{"compound": "LaFe3B4O12", "space_group": "R32", "system": "+1.5% biaxial strain in the (0001) plane", "method": "DFT (PBEsol)", "remark": "not the ground state", "cell volume per atom [Å^3/atom]": 10.3, "experimental value": "unstrained LaFe3B4O12 (R32): volume = 10.09 Å³/atom (diffraction)"}
{"compound": "ZnCd3Te4", "space_group": "P-43m", "system": "-2.4% uniaxial strain along [110]", "method": "DFT-LDA", "remark": "without LO-TO splitting", "highest optical phonon frequency at Γ [cm⁻¹]": 179}
{"compound": "Rb3Fe2F7", "space_group": "I4/mmm", "method": "r2SCAN meta-GGA", "magnetization M [μ_B/atom]": 0.00}
{"compound": "TaW3", "space_group": "P2/m", "method": "EAM (force field)", "lowest zone-center optical phonon frequency (negative if imaginary) [cm⁻¹]": 105.4}
{"compound": "NaSb", "space_group": "P4/mmm", "system": "-1% biaxial strain in the (001) plane", "method": "DFT (PBEsol)", "lowest zone-center optical phonon frequency (negative if imaginary) [cm⁻¹]": 116.0}
{"compound": "RhCuAl4", "space_group": "P4/mmm", "system": "at 12 GPa", "method": "DFT (PBEsol)", "unit-cell parameter a [Å]": 4.086, "lattice parameter c [Å]": 5.371, "ρ_calc [g/cm^3]": 5.080, "average nearest-neighbour interatomic distance [Å]": 2.441, "shortest bond length from Al to its first coordination sphere [Å]": 2.439, "maximum distance from Al to its first-shell neighbors [Å]": 2.890}
{"compound": "yttrium nickel borocarbide", "space_group": "I4/mmm", "system": "-1% biaxial strain in the (001) plane", "method": "vdW-DF-cx", "cell volume per atom [Å^3/atom]": 10.6}
{"compound": "TiSi3O8", "space_group": "C2", "method": "DFT (PBE)", "E_form [eV/atom]": -2.69}